{"compound": "Cd2Sn2S3Te", "space_group": "Pmmm", "system": "at 1 GPa", "method": "SevenNet-l3i5 (machine-learned potential)", "volume [Å³/atom]": 24}
{"compound": "Ge3C", "space_group": "P-4m2", "system": "-2.4% biaxial strain in the (110) plane", "method": "PBEsol", "density of states within about 0.2 eV of the Fermi level [states/eV per atom]": 0.061, "mean in-plane stress, positive in tension [GPa]": -5.061}
{"compound": "Sn2SbS2I3", "space_group": "Cmcm", "system": "+3% biaxial strain in the (010) plane, other dimensions held", "method": "rev-vdW-DF2", "energy relative to the unstrained cell [meV/atom]": 12.29, "mean in-plane stress, positive in tension [GPa]": 2.050}
{"compound": "ordered CdS0.25Se0.75", "space_group": "#8", "system": "+3% uniaxial strain along [010]", "method": "RPBE", "volume [Å³/atom]": 30}
{"compound": "MgFeTi4O8", "space_group": "F-43m", "method": "PBEsol", "remark": "doubtful", "density of states within about 0.4 eV of the Fermi level [states/eV per atom]": 0.607, "largest spin moment on one atom [μB]": 3.106}
{"compound": "NbTaO5", "space_group": "#6", "system": "+2.4% biaxial strain in the (001) plane", "method": "PBEsol", "energy relative to the unstrained cell [meV/atom]": 22.46, "mean in-plane stress, positive in tension [GPa]": 10.65}
{"compound": "MgAg2In", "space_group": "Fm-3m", "method": "PBEsol", "remark": "doubtful: the k-mesh, or the interpolation on it, may be too coarse", "density of states within about 0.2 eV of the Fermi level [states/eV per atom]": 0.201, "mean Fermi velocity [10⁵ m/s]": 14.38}
{"compound": "Ni2Sr3O6", "space_group": "#167", "method": "r²SCAN", "net magnetic moment [μB/atom]": 0.2}
{"compound": "ordered Zr0.5Hf0.5O2", "space_group": "#14", "system": "-1.5% uniaxial strain along [001]", "method": "MACE-MPA-0+D3(BJ) (machine-learned potential)", "volume [Å³/atom]": 13}
{"compound": "Li2CuAs", "space_group": "Fm-3m", "system": "on the lattice of Li2CuSb", "method": "PBEsol", "mean distance to the nearest neighbour [Å]": 2.706, "mean distance from the As site to its 8 nearest neighbours [Å]": 2.706}
{"compound": "Ag2In", "space_group": "P63/mmc", "method": "rev-vdW-DF2", "volume [Å³/atom]": 19}
{"compound": "In2ZnTe4", "system": "2D form", "method": "PBEsol", "remark": "doubtful", "work function [eV]": 5.8}
{"compound": "W6Fe2Co4B", "space_group": "Fd-3m", "method": "PBE", "lattice constant a [Å]": 10.92}
{"compound": "NaTaS3", "space_group": "C2/m", "system": "at 2 GPa", "method": "PBE0@PBE", "calculated band gap [eV]": 2.5}
{"compound": "c-HfO2", "measured": "volume 11.15 Å³/atom (diffraction)", "method": "r²SCAN", "volume [Å³/atom]": 11}
{"compound": "Ag3Ni3Sn2", "space_group": "P-6m2", "method": "r2SCAN+rVV10", "density of states within about 0.2 eV of the Fermi level [states/eV per atom]": 0.585}